Simulation summary

Formula  Space group  Theory  Remark  Formation energy from the elements [eV/atom]  measured
HfTi5N6  P4/mmm  PET-OMat-S (machine-learned potential)  -  -1.77  -
S4SeSn  P2/m, No. 10  rVV10  -  -0.16  -
Mg6SSe2Te3  Pm, No. 6  r²SCAN+rVV10  -  -1.25  -
ordered SnS0.25Se0.25Te0.5  Pmm2, No. 25  PET-MAD-S 1.6 (machine-learned potential)  -  -0.33  -
Cu4YZn2  I4/mmm, No. 139  BLYP  doubtful: it includes the strain energy of another functional's geometry  -0.20  -
ZnGa2  Fm-3m  PBEsol  -  0.03  -
V2AlC  R3m  r2SCAN  -  -0.61  V2AlC (P63/mmc): formation enthalpy -188.3 kJ/mol (298 K, from measured equilibrium temperature)
barium sulfate (BaSO4)  Cmcm, No. 63  r²SCAN+D4  doubtful: it includes the strain energy of another functional's geometry  -2.46  BaSO4 (Pnma): formation enthalpy -1473.2 kJ/mol (298 K)
K3OI  Pm-3m  revTPSS  -  -1.30  -
SrCaTi2N4  P4mm  r2SCAN  -  -1.65  -
PtIn4  Pm-3m  SCAN  doubtful: it includes the strain energy of another functional's geometry  -0.21  -
PdSn2  Fm-3m, No. 225  PBEsol  -  -0.43  PdSn2 (I41/acd): formation enthalpy -150 kJ/mol (at 300 K, by direct drop calorimetry)
GaMg4Zn3  P4/mmm, No. 123  PBEsol  -  -0.08  -
Pd3S3Se2Te  Cm, No. 8  r²SCAN-L  doubtful: it includes the strain energy of another functional's geometry  -0.25  -
Ge2KLaO6  Imm2, No. 44  r2SCAN  -  -2.28  -
AgCNO  P2_1/m, No. 11  LDA  doubtful: it includes the strain energy of another functional's geometry  -0.31  formation enthalpy -21.2 kcal/mol (cyanate, single crystal)
HfNbP2  R3m, No. 160  SCAN  -  -1.10  -
CuIn3Sr2  Cm, No. 8  r²SCAN+SOC  -  -0.46  -
Cu3S4Sb  P-43m, No. 215  HSE06  -  -0.32  Cu3S4Sb (I-42m): formation enthalpy -248 kJ/mol (powder, 298 K, EMF)
Hf4SeS  P-6m2  r2SCAN  -  -1.05  -
AgPSi  R3m, No. 160  vdW-DF3-opt2  -  -0.03  -
BaO4Sn3  P-62c, No. 190  MACE-MPA-0 (machine-learned potential)  -  -1.82  -
Sr2Y2AgAuSe2Te4  Amm2  WC  doubtful: it includes the strain energy of another functional's geometry  -1.31  -
ZrCu2Sn  Fm-3m  HSE06  -  -0.21  -